| crystal | space group | case | theory | result | measured |
|---|---|---|---|---|---|
| VSn2S2Se4 | Cm | +2.25% (001) biaxial strain, out-of-plane dimension fixed | PBE+D3(BJ) | density of states within about 0.2 eV of the Fermi level 0.494 states/eV per atom; spin polarisation near the Fermi level 56.95 %; largest spin moment on one atom 1.122 μB; energy relative to the unstrained cell 8.163 meV/atom; mean in-plane stress, positive in tension 2.535 GPa | - |
| SnSi3CGe3 | Pmm2 | (001) plane strained biaxially by -1.2% | rSCAN | density of states within about 0.2 eV of the Fermi level 0.102 states/eV per atom | - |
| L12 FeNi3 | Pm-3m | - | DFT (r2SCAN) | density of states within about 0.2 eV of the Fermi level 0.564 states/eV per atom; spin polarisation near the Fermi level -55.15 %; largest spin moment on one atom 3.130 μB | ordered moment 2.97 μB (for Fe, neutron diffraction) |
| stannite Cu2MnSnS4 | - | (100) plane strained biaxially by +0.75% | DFT-PBE | density of states within about 0.2 eV of the Fermi level 0.114 states/eV per atom; spin polarisation near the Fermi level 18.46 %; largest spin moment on one atom 4.121 μB; energy relative to the unstrained cell 0.393 meV/atom; mean in-plane stress, positive in tension 0.468 GPa | unstrained Cu2MnSnS4 (I-42m): ordered moment 4.28 μB (single crystal, for Mn, 2 K, single-crystal neutron diffraction) |
| ZrTe2 | P-3m1 | +2% biaxial strain in the (0001) plane, other dimensions held | DFT (LDA) | density of states within about 0.2 eV of the Fermi level 0.306 states/eV per atom; mean Fermi velocity 4.782 10⁵ m/s; energy relative to the unstrained cell 7.056 meV/atom; mean in-plane stress, positive in tension 1.976 GPa | - |
| CoAuNi2Si4 | Pm | -3% (001) biaxial strain, out-of-plane dimension fixed | DFT-PBEsol | density of states within about 0.2 eV of the Fermi level 0.290 states/eV per atom; mean in-plane stress, positive in tension -14.67 GPa | - |
| NaLaRu2O6 | P4/mmm | - | DFT-PBEsol | density of states within about 0.2 eV of the Fermi level 0.679 states/eV per atom; spin polarisation near the Fermi level 7.51 % | - |
| ZrNbN2 | P-6m2 | (0001) plane strained biaxially by -1.5% | DFT (r2SCAN) | density of states within about 0.2 eV of the Fermi level 0.333 states/eV per atom; mean Fermi velocity 4.453 10⁵ m/s; energy relative to the unstrained cell 10.67 meV/atom; mean in-plane stress, positive in tension -10.29 GPa | - |